DFT results

Within rVV10+SOC, a sheet of tetragonal UNI (P4/nmm, No. 129) (2-layer stack) is found to have a net spin moment of 0.57 μB/atom.
TiCoAl (P-62m) was studied in DFT (PBEsol), where its net spin moment equals 0.02 μB/atom.
A (110) film of V-Ga compound V2Ga (~11 Å thick, outermost Ga replaced by Ge) was studied in DFT-LDA, where its net spin moment equals 0.12 μB/atom.
Within r2SCAN meta-GGA, the (0 1 0) orthorhombic GdSeO3Cl surface (Pnma, No. 62) (t_film = 3.5 Å) is found to have a net spin moment of 1.17 μB/atom.
the (1 0 0) monoclinic Pt-Ni compound PtNi2 surface (C2/m, No. 12) (t_film = 7.7 Å) was studied in r2SCAN meta-GGA, where its net spin moment equals 0.77 μB/atom.
Within DFT (PBEsol), triclinic titanium vanadium oxide Ti5V3O16 (P1, No. 1) is found to have a net spin moment of 0.12 μB/atom.
the (11-20) rhombohedral Ru-Ni-Cu compound RuNi2Cu surface (R3m, No. 160) (t_film = 7.7 Å) was studied in r2SCAN meta-GGA (remark: doubtful), where its net spin moment equals 0.65 μB/atom.
Within HSE06 hybrid DFT, the (1 0 0) tetragonal MoRbPO5Cl surface (P4/nmm, No. 129) (t_film = 6.5 Å) is found to have a net spin moment of 0.11 μB/atom.
Within r2SCAN meta-GGA, the (10-10) trigonal Co-Pd compound Co5Pd surface (P-3m1, No. 164) (t_film = 8.8 Å) is found to have a net spin moment of 1.62 μB/atom.
Within HSEsol, a sheet of Mn2SSe2 (R-3m) (1 layer) is found to have a net spin moment of 1.60 μB/atom.
Within HSE06 hybrid DFT, the (100) surface of Ti2VO6 (Pnnm) (9.3 Å film) is found to have a net spin moment of 0.11 μB/atom.
the (11-20) rhombohedral Rh-Co compound Rh2Co3 surface (R-3m, No. 166) (t_film = 10.3 Å) was studied in DFT (PBEsol), where its net spin moment equals 1.27 μB/atom.
Within HSE06 hybrid DFT, tetragonal Nb-Cr-Mn compound Nb5CrMn4 (P4/mmm, No. 123) is found to have a net spin moment of 0.10 μB/atom.
In the lab, SrFeO3 (Pm-3m) shows a saturation moment per atom of 0.7 μB (in a saturating field, 4 K, pulsed-field magnetization along [111]). cubic perovskite strontium ferrate(IV) was studied in DFT-LDA, where its net spin moment equals 0.69 μB/atom.
Within r2SCAN meta-GGA, the (0001) rhombohedral Mn-Ga compound Mn3Ga4 surface (R-3m, No. 166) (t_film = 13.0 Å) is found to have a net spin moment of 1.15 μB/atom.
the (1 1 0) tetragonal Mn-Fe-Pd-Ni compound MnFe2PdNi2 surface (P4/mmm, No. 123) (t_film = 3.7 Å) was studied in BEEF-vdW, where its net spin moment equals 2.00 μB/atom.